- zinc-blende GaAs (F-43m): PET-OMat-S (machine-learned potential) energy of formation -0.33 eV/atom; vs observed: formation enthalpy = -87.7 kJ/mol, or -0.4545 eV/atom (298 K, tin solution calorimetry)
- GaAl3SbAs3 (Amm2): r²SCAN energy of formation -0.46 eV/atom
- scandium aluminate (ScAlO₃) (#161): DFT-LDA energy of formation -3.69 eV/atom
- Sc4InN5 (Immm): SevenNet-0+D3(BJ) (machine-learned potential) energy of formation -1.68 eV/atom
- ZnHgCdMgTe₄ (#82): PBE+D3(BJ) energy of formation -0.36 eV/atom
- Bi₂Sb₂SeSTe₄, two-dimensional crystal: SevenNet-l3i5 (machine-learned potential) energy of formation -0.24 eV/atom
- ZnSc2O4 (Fd-3m): MACE-MPA-0+D3(BJ) (machine-learned potential) energy of formation -3.12 eV/atom
- WReSe4 (Cm), sheet, 1 layer: PBE+D3(BJ) energy of formation -0.23 eV/atom
- Ge₃SnSi₂N₈ (#6): PBEsol+D3 energy of formation -0.52 eV/atom
- Zn₃Hg₂PbSe₆ (#8): rev-vdW-DF2 (remark: doubtful: it includes the strain energy of another functional's geometry) energy of formation -0.41 eV/atom
- TiZrCa₂O₆ (#87): GGA-PBE energy of formation -3.29 eV/atom
- sodium lanthanum oxide (NaLaO₂) (#166): PBE+D3 (remark: doubtful: it includes the strain energy of another functional's geometry) energy of formation -2.77 eV/atom
- FeRuTaSc (#99): GGA-PBEsol energy of formation -0.41 eV/atom
- Mo₂TaN₃ (#155): MACE-MPA-0 (machine-learned potential) energy of formation -0.59 eV/atom
- HfVSe4 (P2/m), sheet, 1 layer: PBE+D3(BJ) energy of formation -0.84 eV/atom
- lanthanum yttrium oxide (LaYO₃) (#12): DFT-LDA energy of formation -3.79 eV/atom